When PbZnTe₂ (P-4m2) is calculated with MACE-MPA-0 (machine-learned potential), the volume is 38.4 Å³/atom.

When tetradymite-type Sb2SeTe2 (R-3m) is calculated with SevenNet-0+D3(BJ) (machine-learned potential), the lowest optical phonon at the zone centre (negative if imaginary) is 43.33 cm⁻¹.

We ran MACE-MPA-0+D3(BJ) (machine-learned potential) on Al₂InGaO₆ (P-3m1) and found that its shear modulus (Hill average) is 91.92 GPa, its Young's modulus (Hill average) is 238.6 GPa, its elastic constant C11 is 299.5 GPa, its elastic constant C12 is 167.4 GPa, its elastic constant C13 is 125.1 GPa and its elastic constant C33 is 335.1 GPa.

We ran HSE on CdZn2Sc2O6 (R3m) and found that its computed smallest direct gap is 2.694 eV.

When Ge₂ZrTiO₆ (I4mm) is calculated with SevenNet-0 (machine-learned potential), the lowest optical phonon at the zone centre (negative if imaginary) is -181.4 cm⁻¹.

When hcp Ni (P63/mmc) (at 4.5 GPa) is calculated with GGA-PBEsol, the density of states within about 0.2 eV of the Fermi level is 1.959 states/eV per atom, the spin polarisation near the Fermi level is -83.02 % and the largest spin moment on one atom is 0.635 μB. When Ni (Fm-3m) at ambient pressure is measured, the ordered moment is 0.6 μB (for Ni, reduced to saturation at 0 K).

When ZrTaN2 (P-6m2) is calculated with GGA-PBE, the density of states within about 0.2 eV of the Fermi level is 0.465 states/eV per atom and the mean Fermi velocity is 6.073 10⁵ m/s.

When B1 lithium chloride is calculated with DFT-LDA, the Poisson's ratio (Hill average) is 0.205, the longitudinal speed of sound in a polycrystal is 5.858 km/s, the transverse speed of sound in a polycrystal is 3.569 km/s and the elastic Debye temperature is 470.2 K. In experiments on it, the Poisson's ratio is 0.248 (rock salt, 295 K, Hill average of measured single-crystal constants, ultrasonic pulse), the longitudinal speed of sound is 5.17 km/s (rock salt, 300 K, Hill average of single-crystal constants, ultrasonic pulse), the transverse speed of sound is 3.058 km/s (298 K) and the Debye temperature is 420 K.